Calculations on AuAg2Sn2 in Pmma, No. 51 (lattice parameters set to AuCo2Sn2 values) with TM yield a theoretical Eg of 0.0 eV.

Calculations on La4RuZn3 in Pmm2 with HSEsol yield a theoretical Eg of 0.0 eV.

Calculations on Nb2CN in P-3m1, No. 164 with r2SCAN meta-GGA yield a theoretical Eg of 0.0 eV.

With DFT (PBEsol), we obtain for ordered Sr0.5Ca0.5Ag2GeS4 in P222, No. 16 a theoretical Eg of 0.2 eV.

Calculations on Li2PbGeS3Se in Cmc21, No. 36 (ordering with Cm symmetry, 39% of pairs unlike) with HSE06 hybrid DFT yield a theoretical Eg of 2.9 eV.

With rVV10, we obtain for Ta2SiC in P63/mmc, No. 194 a theoretical Eg of 0.0 eV.

Calculations on Sr2Pd2GeSi in P4mm with DFT (PBEsol) yield a theoretical Eg of 0.0 eV.

Calculations on CaPb3Ge2O8 in C2, No. 5 with DFT (PBEsol) yield a theoretical Eg of 2.9 eV.

With HSE06 hybrid DFT, we obtain for HfNb2MoC4 in C2/m, No. 12 ([001] axis strained uniaxially by -1.5%) a theoretical Eg of 0.0 eV.

With HSE06 hybrid DFT, we obtain for Hf4Zn2Sn5 in P2/m, No. 10 a theoretical Eg of 0.0 eV.

With TPSSh, we obtain for Cd2AlNS2 in Cmc21 (on the lattice of Zn2AlNS2) a theoretical Eg of 2.8 eV.

Calculations on AgHg2InSe2S2 in Cm, No. 8 with HSE06 hybrid DFT yield a theoretical Eg of 0.7 eV.

Calculations on Li2O in Pnma (at 16 GPa) with HSE06 hybrid DFT yield a theoretical Eg of 9.1 eV. Experimentally, Li2O (Fm-3m) at ambient pressure has a band gap of 8.0 eV.

With HSE06 hybrid DFT, we obtain for Zr3TaNb8 in R3m, No. 160 (biaxial ε∥ = +1%, (10-10) plane) a theoretical Eg of 0.0 eV.

With PBEsol+D3, we obtain for LaF2I in R-3m, No. 166 (biaxial ε∥ = -3%, (0001) plane) a theoretical Eg of 2.8 eV.

Calculations on Bi2WO6 in Aea2, No. 41 (biaxial ε∥ = -1.5%, (001) plane) with HSE06 hybrid DFT yield a theoretical Eg of 3.4 eV.

With MGGAC, we obtain for ordered GaP0.25As0.25Sb0.5 in I-42m, No. 121 (lattice parameters set to In4PAsSb2 values) a theoretical Eg of 0.2 eV.

Calculations on C2ClNO in P-1, No. 2 (under 1.5 GPa pressure) with HSE06+D3 yield a theoretical Eg of 4.9 eV.

With DFT (PBEsol), we obtain for Pb3CdSe4 in P4/mmm, No. 123 (P4mm site ordering) a theoretical Eg of 0.0 eV.

Calculations on Fe2Co3Pt2Ni in I-4m2 with PBEsol+DMFT yield a theoretical Eg of 0.0 eV.

Calculations on HfFeAl5 in P4/mmm, No. 123 (-3.6% equibiaxial strain in (110), other strain components zero) with HSE06 hybrid DFT yield a theoretical Eg of 0.0 eV.

With HSE06 hybrid DFT, we obtain for CaMnAsH in P4/nmm, No. 129 a theoretical Eg of 0.0 eV.

Calculations on AuTaBr6 in R-3, No. 148 (under 4 GPa pressure) with HSE06 hybrid DFT yield a theoretical Eg of 1.5 eV.

Calculations on ZnSnGePAs in P1, No. 1 (biaxial ε∥ = -2%, (001) plane) with HSE03+SOC (remark: doubtful: the gap is so narrow that the bands may be crossed or inverted) yield a theoretical Eg of 0.1 eV.